{"compound": "MoRu₄Al₃", "space_group": "P4/mmm", "method": "DFT (PBEsol)", "formation energy [eV/atom]": -0.5}
{"compound": "I₈BrCl₃", "space_group": "P1", "method": "r2SCAN+D3(BJ)", "atomic volume [A^3/atom]": 40}
{"compound": "TiZnIn₂", "space_group": "P4/mmm", "method": "r2SCAN meta-GGA", "remark": "doubtful: differences from other cells or methods may come from unequal k-meshes, smearings or other settings; without LO-TO splitting", "highest optical phonon frequency at Γ [cm⁻¹]": 239}
{"compound": "Na₂Pb₂S₃", "space_group": "C2/m", "method": "r2SCAN meta-GGA", "shortest bond length from S to its first coordination sphere [Å]": 2.668, "longest S bond length in the first coordination shell [Å]": 3.051}
{"compound": "Mn₂Co₄In₅Ga", "space_group": "I4/mmm", "method": "HSEsol", "density of electronic states g(E) within roughly 0.4 eV on either side of the Fermi level [states/eV per atom]": 0.407, "spin polarization near the Fermi level [%]": -43.32, "maximum atom-resolved spin moment [μB]": 4.343}
{"compound": "orthorhombic ruthenium diboride", "system": "-1% biaxial strain in the (100) plane", "method": "vdW-DF3-opt1", "atomic volume [A^3/atom]": 9, "measured": "unstrained RuB2 (Pmmn): volume = 8.97 Å³/atom (diffraction)"}
{"compound": "V₅Co", "space_group": "Cmmm", "method": "r2SCAN meta-GGA", "atomic volume [A^3/atom]": 13}
{"compound": "Pd₂P₄S₅O₇", "space_group": "P1", "method": "HSE06 hybrid DFT", "remark": "doubtful", "orientationally averaged effective hole mass (harmonic average) [m_e]": 2.750}
{"compound": "Y4Bi3Sb", "space_group": "Cmmm", "method": "HSE06 hybrid DFT", "Debye temperature from elastic wave velocities [K]": 232.6}
{"compound": "LaFeF6", "space_group": "Fm-3m", "system": "+1.6% biaxial strain in the (110) plane, other dimensions held", "method": "r2SCAN meta-GGA", "remark": "without LO-TO splitting", "highest optical phonon frequency at Γ [cm⁻¹]": 576}
{"compound": "BaCaSe2", "space_group": "P4/mmm", "method": "r2SCAN meta-GGA", "G_Hill [GPa]": 26.93, "Young's modulus E in the Hill approximation [GPa]": 67.02, "largest normal-mode wavenumber at the simulation cell's Brillouin-zone center [cm⁻¹]": 165.1, "E_mix (ref. BaSe and CaSe, both Fm-3m) [meV per atom]": 111.6, "ν_VRH": 0.244, "longitudinal wave speed cL in a polycrystal [km/s]": 4.282}
{"compound": "YInGaAlAs4", "space_group": "Pm", "method": "PET-OMAD-S (machine-learned potential)", "atomic volume [A^3/atom]": 27}